Computed values

formula, symmetry, system, experiment, functional, remark, work function [eV]
(110) Ga2CdPdSr surface, No. 129, film thickness 6.6 Å, -, revPBE, -, 3.04
(110) CoFe2V surface, No. 123, film thickness 6.1 Å, -, GGA-PBEsol, doubtful, 4.91
(110) Cu2AuTi surface, No. 123, film thickness 6.7 Å, -, BLYP, -, 3.83
(0001) hexagonal diamond tin surface, No. 194, H-terminated 18.9 Å slab, -, r²SCAN, -, 4.47
(10-10) Al2In surface, No. 164, film thickness 8.0 Å, -, GGA-PBE, -, 3.98
1T-NiTe2, P-3m1, "(11-20) surface, 5.8 Å film", "NiTe2 (P-3m1): work function = 4.5 eV (single crystal, (0001) face, 300 K, low-energy cutoff in two-photon photoemission)", r²SCAN, -, 4.84
(10-10) PtScMgSi surface, No. 186, film thickness 11.2 Å, -, GGA-PBEsol, -, 3.35
(100) Pb2MgCa2Sr surface, No. 31, film thickness 10.2 Å, -, HSE, "doubtful: the step to a band edge, which was taken from another method's bands, may not hold here", 3.41
(110) body-centered cubic molybdenum surface, -, film thickness 8.9 Å, work function = 4.95 eV ((110) face), r²SCAN, -, 4.65
(100) VZrP surface, No. 62, film thickness 9.8 Å, -, GGA-PBEsol, -, 4.65
zirconium dodecaboride (ZrB12), No. 225, "(001) facet, film thickness 11.1 Å", -, GGA-PBE, -, 5.21
Mo5W2, -, "(0001) surface slab, t_film ≈ 13 Å, surface ∥ parent {111}_cubic, outermost Mo → Re", -, GGA-PBE, -, 4.39
(100) FeNi surface, No. 12, film thickness 4.1 Å, -, r²SCAN, -, 4.70
SnCuO2, P4mm, "sheet, 3 layers", -, r²SCAN, doubtful, 5.35
(10-10) AgMg surface, No. 166, film thickness 5.2 Å, -, GGA-PBE, -, 3.37
(001) rock-salt titanium nitride surface, No. 225, film thickness 10.6 Å, TiN (Fm-3m): work function = 3.74 eV (approximate value), GGA-PBEsol, -, 3.01
PdTaNbS6, Cm, "sheet, 2 layers", -, r²SCAN+rVV10, -, 5.63
(001) IrNbSi surface, No. 62, film thickness 10.9 Å, -, GGA-PBEsol, -, 4.38
(110) L21 Rh2MnGe surface, -, film thickness 8.5 Å, -, GGA-PBEsol, -, 4.77
(11-20) GaZnPtBa surface, No. 160, film thickness 4.4 Å, -, DFT-LDA, -, 2.32
Ti2NbN3, I4/mmm, "(001) surface, 19.4 Å film", -, GGA-PBE, -, 3.20
NbSSe, No. 160, "two-dimensional structure, 4L", -, GGA-PBE, doubtful, 5.87
lithium (Li), No. 229, "(110) facet, film thickness 7.3 Å", "Li (bcc, Im-3m): work function = 2.93 eV (298 K)", PBE+D3(BJ), -, 3.57
(010) WCrB2 surface, No. 38, film thickness 9.1 Å, -, GGA-PBE, doubtful, 4.67
alpha-MoB2, P6/mmm, "(11-20) surface, 7.5 Å film", -, GGA-PBEsol, -, 5.32
cobalt disilicide (CoSi2), -, "(111) surface slab, approx. thickness 9 Å, V instead of the outermost Si", -, GGA-PBE, -, 3.32
(111) L12 PdNi3 surface, No. 221, film thickness 4.2 Å, -, r²SCAN, -, 4.98
(111) alpha′-InAg3 surface, No. 221, film thickness 7.2 Å, -, GGA-PBEsol, -, 4.51
nickel monosilicide (NiSi), -, "(001) surface slab, ~9 Å thick", -, DFT-LDA, -, 4.96
(11-20) B2NP surface, No. 160, film thickness 4.4 Å, -, GGA-PBEsol, -, 5.50
(111) fcc iridium surface, -, film thickness 6.7 Å, "work function = 5.76 eV (fcc, (111) face, listed as experimental)", BLYP, -, 5.05
YNi2Ge2, I4/mmm, "(100) surface, 4.1 Å film", -, GGA-PBE, -, 4.35